With r²SCAN+rVV10, we obtain for tetragonal YSn2O3Cl (P4/nmm, no. 129) a heat of formation of -2.3 eV atom⁻¹.

With r²SCAN, we obtain for monoclinic Li3Cd2SbO6 (C2/m, no. 12) a heat of formation of -1.7 eV atom⁻¹.

With r²SCAN, we obtain for hexagonal BaAlGe (P-6m2, no. 187) a heat of formation of -0.6 eV atom⁻¹.

With r²SCAN, we obtain for Ni2CuAl (Fm-3m) a heat of formation of -0.4 eV atom⁻¹. Experimentally, Ni2CuAl (alloy, Pm-3m) has a formation enthalpy of -155.6 kJ/mol (high-temperature direct reaction calorimetry).

Calculations on tetragonal Re2GaAlSi2 (P4mm, no. 99) with r²SCAN yield a heat of formation of -0.4 eV atom⁻¹.

With HSE06+D3, we obtain for triclinic GaClF2 (P-1, no. 2) a heat of formation of -2.3 eV atom⁻¹.

Calculations on Rb2Zn2O3 (C2/m) with HSE06 yield a heat of formation of -1.3 eV atom⁻¹.

With r²SCAN, we obtain for tetragonal ThMn7Pt24 (P4/mmm, no. 123) a heat of formation of -0.5 eV atom⁻¹.

With r²SCAN, we obtain for RuRh (Pmma) a heat of formation of 0.0 eV atom⁻¹.

With r²SCAN, we obtain for NbAl12 (R-3) a heat of formation of -0.1 eV atom⁻¹.

Calculations on hexagonal AgAu6Sc7O14 (P6_3/m, no. 176) with r²SCAN yield a heat of formation of -2.5 eV atom⁻¹.

With r²SCAN, we obtain for pyrite-type RhTe2 a heat of formation of -0.4 eV atom⁻¹.

With HSE06, we obtain for rock-salt GaN (Fm-3m) a heat of formation of -0.1 eV atom⁻¹. Measurements on GaN (P63mc) find a formation enthalpy of -37.7 kcal/mol, or -0.817 eV/atom (standard heat of formation extracted from N2 equilibrium pressure curve, equilibrium N2 pressure).

With r²SCAN, we obtain for monoclinic Sr3Hf2Ta2N8 (C2/m, no. 12) a heat of formation of -1.4 eV atom⁻¹.

Calculations on CoNi2Ir5 (P-4m2) with r²SCAN yield a heat of formation of 0.0 eV atom⁻¹.

Calculations on orthorhombic Ba2In2O5 with r²SCAN yield a heat of formation of -2.3 eV atom⁻¹.

With r²SCAN+rVV10, we obtain for TaIr2AlSb2 (I-42d) a heat of formation of -0.6 eV atom⁻¹.

Calculations on monoclinic Bi3Ga5O12 (Pm, no. 6) with r²SCAN yield a heat of formation of -1.8 eV atom⁻¹.

With GGA-PBEsol, we obtain for tetragonal Zr12Co15Al32 (P4/mmm, no. 123) a heat of formation of -0.6 eV atom⁻¹.

With r²SCAN, we obtain for orthorhombic ZnBeO2 (Pna2_1, no. 33) a heat of formation of -2.3 eV atom⁻¹.

Calculations on cubic Cu3Ga2W2O12 (Pn-3, no. 201) with r²SCAN+U yield a heat of formation of -1.7 eV atom⁻¹.

With r²SCAN, we obtain for triclinic LiAlSnF8 (P-1, no. 2) a heat of formation of -3.2 eV atom⁻¹.

With r²SCAN+rVV10, we obtain for hexagonal Ba2RhZn (P6_3/mmc, no. 194) a heat of formation of -0.3 eV atom⁻¹.

With r²SCAN+U, we obtain for cubic SrCo7F16 (Fm-3m, no. 225) a heat of formation of -2.5 eV atom⁻¹.

With r²SCAN, we obtain for trigonal In2Hf3N4 (P-3m1, no. 164) a heat of formation of -1.3 eV atom⁻¹.

Calculations on orthorhombic FeB2 (Pmmn, no. 59) with r²SCAN yield a heat of formation of -0.1 eV atom⁻¹.

Calculations on rhombohedral SrCa2(OH)F5 (R-3m, no. 166) with r²SCAN yield a heat of formation of -3.7 eV atom⁻¹.

With HSE06, we obtain for monoclinic K2Ge2O5 (P2_1/c, no. 14) a heat of formation of -1.8 eV atom⁻¹.

Calculations on BiZn6IO12 (R-3) with r²SCAN+rVV10 yield a heat of formation of -1.3 eV atom⁻¹.

Calculations on tetragonal NdOsSi3 (I4mm, no. 107) with r²SCAN yield a heat of formation of -0.6 eV atom⁻¹.

Calculations on orthorhombic ZrW2N4 (Pbcn, no. 60) with r²SCAN yield a heat of formation of -1.1 eV atom⁻¹.

With GGA-PBEsol, we obtain for La3Al (I4/mmm) a heat of formation of -0.2 eV atom⁻¹.